Computed values

We ran mTASK on trigonal BaCa₂ZnSnSiO₈ (P3, no. 143) and found that its calculated band gap is 4.64 eV.

When monoclinic Al₂Ti₂O₇ (C2/c, no. 15) (at 6 GPa) is calculated with PBEsol (remark: doubtful), the hole mass (harmonic mean over directions) is 3.013 m_e.

When tetragonal SrPtGa₂Ge (I4mm, no. 107) (at 10 GPa) is calculated with MS2, the density of states within about 0.2 eV of the Fermi level is 0.349 states/eV per atom.

When SrNi2O6 (P-31m) is calculated with r2SCAN, the density is 4.540 g/cm³, the mean distance to the nearest neighbour is 1.906 Å, the lattice constant a is 4.803 Å, the lattice constant c is 5.510 Å and the mean distance from the Ni site to its 6 nearest neighbours is 1.832 Å.

We ran WC on cubic LiSe₂ (Pa3̄, no. 205) and found that its volume is 20.9 Å³ per atom.

When orthorhombic HfNbW₂Si₂ (Amm2, no. 38) is calculated with r2SCAN, the formation energy is -0.12 eV per atom.

When hexagonal AgCeCu₂ (P6₃/mmc, no. 194) is calculated with PBEsol (remark: doubtful), the spin polarisation near the Fermi level is 46.15 %.

We ran PBEsol on MnRh (Pm-3m) and found that its formation energy is -0.08 eV per atom.

We ran r2SCAN on cubic Cu₄I₃Cl (P4̄3m, no. 215) ((001) plane strained biaxially by -1.5%, remaining dimensions unchanged) and found that its mean electron effective mass is 0.22 electron masses.

When SrMgAg2In2 (P-3m1) (+0.5% biaxial strain in the (0001) plane) is calculated with PBEsol, the density of states within about 0.2 eV of the Fermi level is 0.432 states/eV per atom, the energy relative to the unstrained cell is 0.476 meV/atom and the mean in-plane stress, positive in tension is 0.682 GPa.

We ran r2SCAN on monoclinic Cu₂GeS₃ (copper germanium sulfide) (Cm, no. 8) (Cm ordered phase) and found that its formation energy is -0.33 eV per atom. As measured, Cu2GeS3 (Cc) has a formation enthalpy of -214 kJ/mol (by electromotive force measurements).

When tetragonal CrMg₂AuN (P4/mmm, no. 123) is calculated with MVS (remark: not the ground state), the density of states within about 0.2 eV of the Fermi level is 0.359 states/eV per atom, the spin polarisation near the Fermi level is 7.66 % and the largest spin moment on one atom is 3.138 μB.

When monoclinic Ag₄SnSiS₆ (Cm, no. 8) is calculated with PBEsol, the formation energy is -0.30 eV per atom.

When TaV2Rh3Ni6 (C2/m) (+1.5% biaxial strain in the (100) plane) is calculated with PBEsol, the density of states within about 0.4 eV of the Fermi level is 0.964 states/eV per atom, the energy relative to the unstrained cell is 8.157 meV/atom and the mean in-plane stress, positive in tension is 6.922 GPa.

When hexagonal TiRuAs (P6̄2m, no. 189) is calculated with PET-OMat-S (machine-learned potential), the lowest optical phonon at the zone centre (negative if imaginary) is -31.80 cm⁻¹.

We ran PET-OMAD-S (machine-learned potential) on tetragonal Ti₃Pt₄Bi₄ (I4̄2m, no. 121) ((100) plane strained biaxially by -2%) and found that its energy relative to the unstrained cell is 7.001 meV/atom and its mean in-plane stress, positive in tension is -2.460 GPa.

We ran r2SCAN+rVV10 on monoclinic MoTlOCl₄ (C2, no. 5) ([001] axis strained uniaxially by +1%) and found that its volume is 23.5 Å³ per atom.

We ran HSE06 on Mn3Al3SiGe2 (Aem2) and found that its formation energy is 0.25 eV per atom.

When orthorhombic Br (bromine) (Cmce, no. 64) (at 4 GPa) is calculated with HSE06+D3, the longest distance from Br to its first shell of neighbours is 2.309 Å and the change in volume is -24.53 %.

When monoclinic CsAlS₂ (C2/c, no. 15) ([010] axis strained uniaxially by -1.5%) is calculated with GW (G0W0 from HSE06), the calculated band gap is 5.69 eV.

We ran EAM (force field) on monoclinic Fe₂Pd₂Ni₅ (C2/m, no. 12) ((010) plane strained biaxially by +3%) and found that its energy relative to the unstrained cell is 5.825 meV/atom and its mean in-plane stress, positive in tension is 2.035 GPa.

When monoclinic YSc₆InN₈ (C2/m, no. 12) ((001) plane strained biaxially by +3%) is calculated with PBEsol, the mean electron effective mass is 0.26 electron masses.

We ran r2SCAN on tetragonal PuNTe (P4/nmm, no. 129) ((001) plane strained biaxially by +1%) and found that its density of states within about 0.2 eV of the Fermi level is 0.568 states/eV per atom, its spin polarisation near the Fermi level is 41.00 % and its largest spin moment on one atom is 4.039 μB.

We ran r2SCAN+rVV10 on orthorhombic Pd₂As (Cmc2₁, no. 36) ((001) plane strained biaxially by -3.6%, remaining dimensions unchanged) and found that its density of states within about 0.4 eV of the Fermi level is 0.320 states/eV per atom.